DFT results

InAlPAs (R3m), +3% isotropic strain within the (0001) plane by PBEsol => volume 25.1 Å³/atom
S (P3_121) by PBE (remark: doubtful: it relaxed to a cell whose proportions differ from the given one's by over 8%) => volume 30.8 Å³/atom; vs experiment: S (Fddd): volume = 25.76 Å³/atom (298 K, diffraction)
cobalt platinum silicide CoPtSi2 (Pmn2_1) by SevenNet-l3i5 (machine-learned potential) => volume 13.5 Å³/atom
vanadium boride V3B4 (Immm) by LDA => volume 8.1 Å³/atom; vs experiment: volume = 8.62 Å³/atom (295 K, diffraction)